AM05 run on chalcopyrite cadmium silicon phosphide finished: theoretical band gap E_g = 1.32 eV; vs lab value: band gap 2.2 eV